rhombohedral lanthanum iron oxide / RPBE / D(E) averaged from about 0.2 eV below to about 0.2 eV above EF 0.545 states/eV per atom / largest local magnetic moment (spin contribution) 2.918 μB [measured: LaFeO3 (orthorhombic perovskite, Pnma): ordered moment = 4.6 μB (for Fe)]
CuNb in R-3m / DFT-PBE / D(E) averaged from about 0.2 eV below to about 0.2 eV above EF 0.887 states/eV per atom / average Fermi velocity 5.263 10⁵ m/s
SbTe4 in P4/mcc / LDA+SOC (remark: doubtful) / D(E) averaged from about 0.2 eV below to about 0.2 eV above EF 0.370 states/eV per atom
AlGa2ScO6 in P4/mmm, under an applied pressure of 6 GPa / DFT-PBEsol / D(E) averaged from about 0.2 eV below to about 0.2 eV above EF 0.575 states/eV per atom